First-principles data

ZrPtH (P4/nmm) by r²SCAN => volume 13.3 Å³/atom
LiCd2InSe4 (Cm) by HSEsol => volume 26.8 Å³/atom
Co4Be3As (Im-3m) by GGA-PBEsol => volume 9.2 Å³/atom
MgIn2SiP4 (Pc) by r²SCAN => volume 23.2 Å³/atom
Cr2Pd4Ge (I4/mmm) by GGA-PBE => volume 15.6 Å³/atom
TlAuPSe3 (C2/m) by GGA-PBE => volume 28.3 Å³/atom [experiment: volume 25.81 Å³/atom (175 K, diffraction)]
Cs2AgSbI6 (Fm-3m) by r²SCAN => volume 43.6 Å³/atom
211 MAX phase Nb2AlC by r²SCAN+rVV10 => volume 14.5 Å³/atom
TlInTe2 (P42/mmc) by GGA-PBE => volume 36.4 Å³/atom [experiment: TlInTe2 (I4/mcm): volume 32.38 Å³/atom (diffraction)]
orthorhombic RuTe2 by GGA-PBE => volume 23.4 Å³/atom [experiment: volume 22.66 Å³/atom (diffraction)]
LiYS2 (R-3m) by GGA-PBE => volume 20.5 Å³/atom
Ba2CuTaO6 (Fm-3m) by r²SCAN => volume 13.1 Å³/atom